[HSE06] LaAuGa2Al4 (P4/mmm, no. 123): density of states within about 0.4 eV of the Fermi energy = 0.202 states/eV per atom, polycrystalline shear modulus in the Voigt-Reuss-Hill approximation = 39.55 GPa, isotropic Young's modulus in the Voigt–Reuss–Hill (VRH) scheme = 103.1 GPa, C11 = 112.3 GPa, C12 = 70.72 GPa, C13 = 70.48 GPa
[HSE06] Ca3IrIn3Ge2(10-10) slab (P-62m, no. 189), 6.3 Å film: calculated band gap Eg = 0.00 eV
[r2SCAN] CaRh2GeP (I4mm, no. 107): V/N = 16.8 A^3/atom
[PBEsol] wurtzite-stannite Cu2CdSiS4, vanadium on the Cd site, 1 in 4: substitution energy E_sub = 0.83 eV
[r2SCAN] BaHfAs2 (P63/mmc, no. 194): lattice parameter a = 4.064 Å, c lattice constant = 14.77 Å, mass density = 7.323 g/cm³, mean nearest-neighbor separation = 2.882 Å, closest atom–atom distance = 2.763 Å
[r²SCAN+rVV10] Ru5CuAl6 (Immm, no. 71): density of states within about 0.4 eV of the Fermi energy = 0.492 states/eV per atom
[r²SCAN+D3(BJ)-ATM] Hf8C4N (R-3m, no. 166), Si on the C site (Si_{C}) (site 1 of 2), 1 in 8 (remark: doubtful: it includes the strain energy of another functional's geometry): substitution energy E_sub = 2.81 eV
[PBEsol] K2CuP (Cmcm, no. 63), neutral vacancy on the Cu sublattice (V_{Cu}), 32-atom cell (remark: doubtful): total magnetization of the cell = 0.086 Bohr magnetons, max. atomic spin moment ms = 0.013 Bohr magnetons
[r2SCAN] Na3AlAs2 (Ibam, no. 72): lattice parameter a = 6.933 Å, cell length b = 13.55 Å, c lattice constant = 6.168 Å; vs experiment: a = 13.604, b = 6.895, c = 6.227 Å (on the paper's own axes)
[r2SCAN] ordered Mg0.2Zn0.8Zr(101) slab (P4/mmm, no. 123), 9.7 Å film: density of states within about 0.2 eV of the Fermi energy = 0.930 states/eV per atom
[PBEsol] Pt7Ag4 (C2/m, no. 12): ΘD (elastic) = 259.9 K
[optB86b-vdW] Sc4RuCu2Ga (R-3m), Sn substituting for Ga, 1 in 4: density of states within about 0.4 eV of the Fermi energy = 0.626 states/eV per atom
[HISS] LaYRhCu, thin film exposing the (110) face, about 10 Å thick (remark: doubtful): density of states within about 0.2 eV of the Fermi energy = 0.635 states/eV per atom
[LDA] La2AgSi(010) slab (P21/m, no. 11), 8.8 Å film (remark: doubtful: it includes the strain energy of another functional's geometry): surface energy = 1.10 J/m^2
[WC] YScCS(11-20) slab (R3m, no. 160), 8.9 Å film: density of states within about 0.2 eV of the Fermi energy = 0.207 states/eV per atom
[r2SCAN] Ca2PtSi (R3m, no. 160), neutral Si on the Pt site (Si_{Pt}), 28-atom cell: average displacement of first-nearest-neighbor atoms away from the defect site = -0.021 Å, maximum displacement of a host atom from its unrelaxed position = 0.067 Å
[EV93] SrBi2O6(10-11) slab (P63/mcm, no. 193), 6.6 Å film: calculated smallest valence-to-conduction band gap at the same k-point = 1.149 eV
[CAM-B3LYP] FrRb2Ag3Sb2 (R-3m), neutral Sb-on-Ag antisite, 32-atom cell (remark: doubtful): total magnetization of the cell = 2 Bohr magnetons, max. atomic spin moment ms = 0.579 Bohr magnetons
[r2SCAN] hexagonal BaTiO3, Bi on the Ti site (Bi_{Ti}) (site 1 of 2), 1 in 6: lattice parameter a = 5.807 Å, c lattice constant = 14.32 Å, average distance from the impurity site to the 6 nearest atoms = 2.194 Å, lattice volume change on a per-atom basis = 5.523 %
[r2SCAN] Mn2PtAg (F222): lattice parameter a = 5.496 Å, cell length b = 5.493 Å, c lattice constant = 8.329 Å, mass density = 10.90 g/cm³, mean nearest-neighbor separation = 2.746 Å, average bond length from Ag to its 12 closest atoms = 2.814 Å
[TASK] InAlO3 (Cmc21, no. 36): calculated band gap Eg = 4.24 eV
[LDA] half-Heusler NaCdAs(110) slab, 18.4 Å film (remark: doubtful: it includes the strain energy of another functional's geometry): surface energy = 0.47 J/m^2
[PBEsol+DMFT] Co3Zn(110) slab (P4/mmm, no. 123), 3.6 Å film: largest local d moment surviving at long times in the paramagnet = 1.444 Bohr magnetons, maximum short-time (τ = 0) d-shell moment = 1.811 Bohr magnetons, quasiparticle mass enhancement = 4.648
[SOGGA] Pt2CuAl2 (P4/mbm, no. 127), Fe on the Pt site (Fe_{Pt}), 1 in 12 (remark: doubtful: it includes the strain energy of another functional's geometry): substitution energy E_sub = 1.74 eV